Simulation summary

ZnSiO3 (space group C2/m), neutral Si vacancy, 30-atom cell, from the pure elements; r2SCAN+rVV10 (remark: doubtful: it includes the strain energy of another functional's geometry); formation enthalpy 13.84 eV
Al₂CuCo (1 1 0) (space group P4/mmm, No. 123), 6.1 Å slab; r2SCAN (remark: doubtful); vacuum work function 4.75 eV
3C-carborundum (1 1 0), slab thickness 6.2 Å, H-passivated; PBEsol+D3 (remark: doubtful: it includes the strain energy of another functional's geometry); surface formation energy with respect to the bulk and H₂ molecules 0.026 J m⁻²
ZnSiSb₂ (space group R3m, No. 160), Ge dopant on a Si site, 1-in-13 replacement; PBEsol; cell parameter a 4.274 Å; c lattice constant 20.74 Å; average bond length at the dopant site (4 nearest neighbors) 2.717 Å; lattice volume change on a per-atom basis 0.268 %
Ti₂CN (11-20) (space group R-3m, No. 166), 7.5 Å slab; r2SCAN; surface energy γ 3.39 J m⁻²
M-yttrium orthotantalate (space group C2/c, No. 15), neutral O vacancy (3-fold site), 24-atom supercell; HSE06@PBE; calculated largest energy gap near the Fermi level 3.448 eV; calculated electronic gap between occupied and empty levels 2.322 eV [experimental value: undoped YTaO4 (C2/c): band gap = 5.0 eV (transmittance)]
Co₅Fe₂ (1 0 0) (space group C2/m, No. 12), 7.9 Å slab; PBE; nearest-neighbor distance averaged over all atoms 2.417 Å; distance between the top and bottom atomic planes of the slab 6.940 Å; minimum nearest-neighbour distance 2.361 Å
AuI (aurous iodide) (space group P4₂/ncm, No. 138); PBE+D3(BJ); cell volume per atom 31.6 Å3/atom [experimental value: volume = 32.48 Å³/atom (diffraction)]